First-principles data

Crystal; Symmetry; lab value; Method; Result
TlFeO(OH)3; P1; -; r²SCAN+U+rVV10; total magnetic moment per atom 0.00 μB per atom
rhombohedral PbNaI3; R3c; -; r²SCAN+rVV10; "theoretical density 5.06 g/cc; E_hull (compound itself excluded from the hull) 29 meV/atom; cohesive energy (E_coh) 2.72 eV/atom"
orthorhombic ordered In0.5Al0.5P; Pna2_1; -; r²SCAN+rVV10; "theoretical density 3.72 g/cc; E_hull (compound itself excluded from the hull) 2 meV/atom; cohesive energy (E_coh) 3.91 eV/atom"
Li2Ba4Bi3; I4/mmm; -; r²SCAN; "theoretical density 5.98 g/cc; E_hull (compound itself excluded from the hull) 18 meV/atom; cohesive energy (E_coh) 3.03 eV/atom; density of states at the Fermi level 0.17 per eV per atom"
tetragonal CrScO2F2; I4_1md; -; r²SCAN; "maximum altermagnetic spin splitting 0.33 eV; mean altermagnetic band splitting 0.067 eV; altermagnetic (AM) stabilisation energy ΔE = min(E_non-AM) − min(EAM) 12.5 meV per magnetic atom"
tetragonal CoF4; I4/m; -; r²SCAN+U; "theoretical density 3.56 g/cc; E_hull (compound itself excluded from the hull) 65 meV/atom"
Cu3SbI6; P31m; -; r²SCAN+rVV10; mean atomic volume 32.5 Å3/atom
orthorhombic Ag2LiI3; Cmme; -; r²SCAN+rVV10; mean atomic volume 31.1 Å3/atom
hexagonal BiAgBa; P6_3/mmc; -; GGA-PBE; "theoretical density 7.37 g/cc; E_hull (compound itself excluded from the hull) -83 meV/atom; cohesive energy (E_coh) 3.00 eV/atom; density of states at the Fermi level 0.02 per eV per atom"
tetragonal Ru2LaGe2; I4/mmm; -; r²SCAN; "theoretical density 8.58 g/cc; E_hull (compound itself excluded from the hull) -129 meV/atom; cohesive energy (E_coh) 5.59 eV/atom; density of states at the Fermi level 0.38 per eV per atom"
monoclinic SrP2O4F4; C2/c; -; r²SCAN; total magnetic moment per atom 0.00 μB per atom
Pb(OH)3; R3; -; r²SCAN+rVV10; "theoretical density 5.78 g/cc; E_hull (compound itself excluded from the hull) 40 meV/atom; cohesive energy (E_coh) 3.72 eV/atom"
TlLaSiS4; P21/m; -; r²SCAN+rVV10; heat of formation -1.42 eV/atom
cubic Mn4CdCu3O12; Im-3; -; r²SCAN; "highest magnetic moment on any atom 2.42 μB; saturation magnetic polarisation Js 0.57 T; energy of the lowest non-ferromagnetic order relative to the ferromagnetic state 15 meV per magnetic atom"
cubic Laves phase Rh2Sr; -; -; GGA-PBE; heat of formation -0.24 eV/atom
orthorhombic Na4MoO8S; F222; -; r²SCAN; theoretical direct band gap 4.29 eV
RbNaZrF6; Pnma; -; r²SCAN0; theoretical band-gap energy 10.48 eV
orthorhombic Bi3LuO4Se2; Amm2; -; an optimally tuned hybrid (PBE-based, with a spin-orbit correction); theoretical difference between the minimum direct gap and the fundamental gap with the optimally tuned hybrid functional 0.43 eV
orthorhombic Cr4Sb3AsO16; Immm; -; r²SCAN+U; heat of formation -1.94 eV/atom
YPtSb; P63mc; YPtSb (F-43m): volume 23.05 Å³/atom (diffraction); r²SCAN; mean atomic volume 22.5 Å3/atom
hexagonal Ga2SrP2; P6_3/mmc; -; r²SCAN; mean atomic volume 22.4 Å3/atom
orthorhombic Cu3Ti; Pmmn; -; r²SCAN; mean atomic volume 12.6 Å3/atom
α-CdSO4; -; -; evGW0; theoretical band-gap energy 6.41 eV
cubic Ca3SiN; Pm-3m; -; r²SCAN; "highest magnetic moment on any atom 0.33 μB; saturation magnetic polarisation Js 0.06 T; spin polarization ratio at the Fermi energy (absolute value) 47 %; energy of the lowest non-ferromagnetic order relative to the ferromagnetic state 10 meV per magnetic atom"
orthorhombic Ti2N2IBr; Pmm2; -; rev-vdW-DF2; total magnetic moment per atom 0.00 μB per atom
cubic Hg3Gd; Pm-3m; -; r²SCAN; bulk modulus 61 GPa
trigonal SnGa2TeSe2; P3m1; -; r²SCAN+rVV10; "Debye velocity vD 1.59 km/s; fastest elastic wave speed in any crystal direction 3.97 km/s; lowest elastic wave velocity along any direction 1.03 km/s; polycrystalline specific acoustic impedance ρv_L 14.9 MRayl; Cahill minimum thermal conductivity κ_min at room temperature 0.35 W/m-K"
Y3Co5; Cmcm; -; GGA-PBE; "theoretical density 6.92 g/cc; E_hull (compound itself excluded from the hull) 34 meV/atom; cohesive energy (E_coh) 4.87 eV/atom; density of states at the Fermi level 1.02 per eV per atom"
orthorhombic Al2RhLa; Cmcm; -; r²SCAN; heat of formation -0.84 eV/atom
cubic Cs2Ge2O3; I2_13; -; HSE; theoretical band-gap energy 2.40 eV
Sr2Mg2Mn2Ge3; I4mm; -; r²SCAN; mean atomic volume 23.3 Å3/atom
tetragonal RhNaAs; P4/nmm; -; r²SCAN; heat of formation -0.59 eV/atom